Co6Pd (C2/m), -1% biaxial strain in the (100) plane by MEAM (force field) -> volume 11.6 Å³ per atom
rhombohedral FeLaO3 by GGA-PBE -> volume 12.3 Å³ per atom [measured: FeLaO3 (Pnma): volume = 12.11 Å³/atom (diffraction)]
SnGeO2 (R-3m, rhombohedral) by r²SCAN -> volume 14.7 Å³ per atom
cotunnite (PbCl2), +0.75% (010) biaxial strain by GGA-PBE -> volume 28.5 Å³ per atom [measured: unstrained PbCl2 (Pnma): volume = 25.91 Å³/atom (diffraction)]
InP, strained +3.6% in shear between [110] and [001] by DFT-LDA -> calculated energy gap 0.33 eV [measured: unstrained InP (F-43m): band gap = 1.3 eV (300 K)]
HfBa3O5 (I4/mcm, tetragonal) by GGA-PBE -> volumetric mass density 6.424 g cm⁻³, mean nearest-neighbour distance 2.312 Å, a 7.445 Å, unit-cell parameter c 12.51 Å, Hf-site bond length averaged over the 4 nearest neighbours 1.953 Å
GeSnO4 (Cmmm, orthorhombic) by GGA-PBE (remark: doubtful) -> static dielectric constant 14.6
CoRuV2Si2 (R-3m, rhombohedral), -1% (0001) biaxial strain by DFT-LDA -> D(E) averaged from about 0.2 eV below to about 0.2 eV above EF 0.932 states/eV per atom
SiGe5N8 (Pm, monoclinic), +1.5% (001) biaxial strain by PBEsol+D3(BJ) -> electron band mass 0.28 m₀
PtTh (Cmcm, orthorhombic) by r²SCAN -> D(E) averaged from about 0.2 eV below to about 0.2 eV above EF 0.613 states/eV per atom, average electron speed at the Fermi level 5.817 10⁵ m/s, shear modulus (VRH average) 26.94 GPa, E_Hill 75.59 GPa, isotropic Poisson ratio (VRH) 0.403, polycrystalline P-wave velocity 3.395 km s⁻¹
Hf2CTe2 (I4/mmm, tetragonal) by PBE+D3(BJ) -> volume 24.6 Å³ per atom
Ga3InS4 (P3m1, trigonal) by PET-OMAD-S (machine-learned potential) (remark: doubtful: it includes the strain energy of another functional's geometry) -> formation energy from the elements -0.61 eV atom⁻¹
MgLa4OS6 (P63mc, hexagonal) by GGA-PBE (remark: without LO-TO splitting) -> highest Γ-point phonon frequency 361 cm-1
SnZrPb2O6 (P4/mmm, tetragonal) by r²SCAN -> electron band mass 0.30 m₀
SbI3, two-dimensional crystal by GGA-PBEsol -> calculated energy gap 2.19 eV
MnTiSr2O6 (Fm-3m, cubic) by DFT-LDA -> a 7.592 Å, volumetric mass density 5.678 g cm⁻³, mean nearest-neighbour distance 2.037 Å, shortest Sr nearest-neighbour distance 2.684 Å, distance from strontium to the furthest atom in its first coordination sphere 2.684 Å